First-principles data

V5RhZn2 (P-4m2) / r2SCAN meta-GGA / R(589 nm) 60.60 % / n(589 nm) 3.373 / extinction coefficient at 589 nm 3.889 / n(193 nm) 1.187 / extinction coefficient at 193 nm 2.244
Co3Sn2 (P4/mmm) / r2SCAN meta-GGA (remark: doubtful) / magnetic moment per atom 0.80 μ_B/atom
Nb, -2% uniaxial strain along [001] / GFN1-xTB (tight binding) / strain energy 1.653 meV atom⁻¹ / uniaxial stress σ (positive in tension) -1.719 GPa
CsRbCaFeH6 (P3m1) / rSCAN (remark: doubtful) / hole effective mass (harmonic mean over directions) 6.889 m0
C6H2Cl4 (P21/c) / DFT-LDA / average volume per atom 14.3 Å³ per atom [measured: volume 15.68 Å³/atom (90 K, diffraction)]
Nb2CoIrPd8 (P-4m2) / DFT (PBEsol) (remark: doubtful) / near-Fermi-level density of states (DOS, window half-width ≈ 0.4 eV) 0.885 states/eV per atom / spin polarisation near the Fermi level -27.25 %
1T-VS2, -1% biaxial strain in the (10-10) plane / r²SCAN+D3(BJ) / near-Fermi-level density of states (DOS, window half-width ≈ 0.2 eV) 0.714 states/eV per atom / Fermi-surface average of v_F 3.190 10⁵ m/s / strain energy 1.470 meV atom⁻¹ / mean in-plane stress σ_∥ (positive = tensile) -1.391 GPa
NbW3S3Se5 (P3m1), +1% biaxial strain in the (0001) plane / HSE06+D3(BJ) / theoretical band gap E_g 0.00 eV